Simulation summary

| Crystal | Space group | Case | Functional | Remark | Result | measured |
|---|---|---|---|---|---|---|
| MgCaF2I2 | R-3m, No. 166 | - | PBEsol+D3 | - | theoretical lowest direct band-gap energy E_dir 3.271 eV | - |
| NiAg2P2O7 | C2/c, No. 15 | - | PBE+U | - | largest atomic spin magnetic moment 1.810 μ_B | - |
| SnGe | F-43m, No. 216 | at 4 gigapascals | GGA-PBEsol | - | mass per unit volume 5.930 g/cm3; nearest-neighbor distance averaged over all atoms 2.591 Å; minimum Sn–neighbor distance d_min 2.591 Å | - |
| Cu12As4S13 | I-43m, No. 217 | (001) in-plane biaxial strain of +1% | GGA-PBE | - | density of electronic states g(E) within roughly 0.4 eV on either side of the Fermi level 0.338 states/eV per atom | - |
| CdI2-type IrTe2 | - | (11-20) in-plane biaxial strain of +1.5% | r²SCAN+D3(BJ) | - | cell volume per atom 24.7 A^3/atom | unstrained IrTe2 (C2): volume = 23.77 Å³/atom (100 K, diffraction) |
| L10 PdFe | P4/mmm, No. 123 | - | GGA-PBE | - | cell parameter a 2.709 Å; lattice parameter c 3.770 Å; mass per unit volume 9.740 g/cm3; nearest-neighbor distance averaged over all atoms 2.687 Å | a = 2.73, c = 3.73 Å (L1_0, small primitive tetragonal cell) |
| Hf2CN | P4/mmm, No. 123 | (001) in-plane biaxial strain of -0.8% | GGA-PBEsol | - | density of electronic states g(E) within roughly 0.2 eV on either side of the Fermi level 0.215 states/eV per atom; ⟨vF⟩ 9.088 10⁵ m/s; strain energy per atom 3.306 meV per atom; mean in-plane stress (negative in compression) -5.641 GPa | - |
| magnetite (Fe3O4) | - | (001) in-plane biaxial strain of -1.6% | GGA-PBEsol | - | magnetic moment per atom 0.57 μ_B/atom | unstrained Fe3O4 (inverse spinel, Fd-3m): saturation moment per atom = 0.581 μB (extrapolated to 0 K from magnetization above 120 K) |
| In2PAs | P-4m2, No. 115 | - | GGA-PBEsol | - | cell volume per atom 26.8 A^3/atom | - |
| Sc3InO6 | Pm, No. 6 | at 2 gigapascals | r²SCAN | - | distance from oxygen to the furthest atom in its first coordination sphere 2.296 Å; volumetric change -1.172 % | - |
| AlCo | C2/m, No. 12 | (010) in-plane biaxial strain of +1% | PET-OMat-S (machine-learned potential) | - | cell volume per atom 12.3 A^3/atom | - |
| Cs4GaVCl12 | R-3m | - | SevenNet-0 (machine-learned potential) | - | shear modulus (VRH average) 2.72 GPa; polycrystalline Young's modulus (Hill) 7.36 GPa; elastic stiffness coefficient c11 13.53 GPa; elastic stiffness coefficient c12 7.10 GPa; elastic stiffness coefficient c13 6.04 GPa; elastic stiffness coefficient c33 11.05 GPa | - |
| GaAlAsP | Pmm2, No. 25 | +2.4% (010) biaxial strain, out-of-plane dimension fixed | r²SCAN | - | electron effective mass m* 0.29 mₑ | - |
| VNbSi2 | Pmmm, No. 47 | - | GGA-PBE | - | cell volume per atom 14.5 A^3/atom | - |
| B2AsN | R3m | - | rSCAN | - | density of electronic states g(E) within roughly 0.2 eV on either side of the Fermi level 0.037 states/eV per atom | - |
| AlNi3 | Pm-3m, No. 221 | at the lattice parameters of Ni3Sb | GGA-PBEsol | - | nearest-neighbor distance averaged over all atoms 2.603 Å; Al-site bond length averaged over the 12 nearest neighbours 2.603 Å | - |
| TiRuSr2O6 | P4/mmm, No. 123 | - | GGA-PBEsol | doubtful | largest atomic spin magnetic moment 0.312 μ_B | - |
| In4Al2As3Sb3 | Cm | on the lattice of In4Al2P3Sb3 | GGA-PBE | - | theoretical band gap 0.00 eV | - |
| HfAl2PbO6 | P-3m1, No. 164 | - | SevenNet-l3i5 (machine-learned potential) | - | shear modulus (VRH average) 53.14 GPa; polycrystalline Young's modulus (Hill) 142.2 GPa; elastic stiffness coefficient c11 179.4 GPa; elastic stiffness coefficient c12 107.0 GPa; elastic stiffness coefficient c13 127.0 GPa; elastic stiffness coefficient c33 286.0 GPa | - |
| In3PAs2 | P3m1, No. 156 | +3% (0001) biaxial strain, out-of-plane dimension fixed | SevenNet-l3i5 (machine-learned potential) | - | strain energy per atom 17.86 meV per atom; mean in-plane stress (negative in compression) 3.120 GPa | - |
| NbSi7C8 | P3m1, No. 156 | - | GFN1-xTB (tight binding) | - | cell volume per atom 11.6 A^3/atom | - |
| Zn6S5Se | P-4m2, No. 115 | - | PET-OMat-S (machine-learned potential) | - | cell volume per atom 20.7 A^3/atom | - |
| Sn2AuAg | P-3m1, No. 164 | - | r²SCAN | doubtful: it includes the strain energy of another functional's geometry | formation energy -0.05 eV atom⁻¹ | - |
| BeZnSeTe | P3m1, No. 156 | - | WC | - | electron effective mass m* 0.14 mₑ | - |